- La2O2Sn in No. 139: DFT (r2SCAN) density of states within about 0.2 eV of the Fermi level 0.354 states/eV per atom
- Hf2GaN in R3m, on the lattice of Hf2AlN: TM density of states within about 0.2 eV of the Fermi level 0.355 states/eV per atom, mean Fermi velocity 4.929 10⁵ m/s
- Ag3CoNi4 in No. 65: HISS density of states within about 0.2 eV of the Fermi level 0.281 states/eV per atom, spin polarisation near the Fermi level -8.25 %, largest spin moment on one atom 2.024 μB
- Al4Cu2Ir in No. 65, at p = 6 GPa: v2-sregTM density of states within about 0.2 eV of the Fermi level 0.239 states/eV per atom
- BaGa in No. 2: DFT (r2SCAN) density of states within about 0.2 eV of the Fermi level 0.584 states/eV per atom, shear modulus (Hill average) 14.19 GPa, Young's modulus (Hill average) 35.91 GPa, Poisson's ratio (Hill average) 0.265, longitudinal speed of sound in a polycrystal 2.941 km/s, transverse speed of sound in a polycrystal 1.663 km/s
- Cs2F6Hg in No. 225: DFT (r2SCAN) density of states within about 0.2 eV of the Fermi level 1.110 states/eV per atom
- HfSeTaTe3 in No. 6: r2SCAN+rVV10 density of states within about 0.2 eV of the Fermi level 0.446 states/eV per atom
- Mo3TaW in No. 8, (001) plane strained biaxially by -1.2%: DFT-PBEsol density of states within about 0.2 eV of the Fermi level 0.468 states/eV per atom, energy relative to the unstrained cell 6.026 meV/atom, mean in-plane stress, positive in tension -4.877 GPa
- CoGeMn in No. 107: PBEsol+SOC density of states within about 0.2 eV of the Fermi level 0.754 states/eV per atom, largest spin moment on one atom 2.145 μB, largest orbital moment on one atom, in size 0.026 μB [observed: CoGeMn (hexagonal Ni2In-type, P63/mmc): ordered moment 2.4 μB (for Mn, NMR)]
- Ga4Nb3Ti in No. 25, (001) plane strained biaxially by +3%: BEEF-vdW density of states within about 0.2 eV of the Fermi level 0.483 states/eV per atom
- C2CuN2Se2 in No. 12: optB88-vdW density of states within about 0.2 eV of the Fermi level 0.385 states/eV per atom, largest spin moment on one atom 0.000 μB
- Bi-IV, ε_[001] = +4.5%, uniaxial: hybrid DFT (HSE06) (remark: doubtful) density of states within about 0.2 eV of the Fermi level 0.498 states/eV per atom, energy relative to the unstrained cell 6.748 meV/atom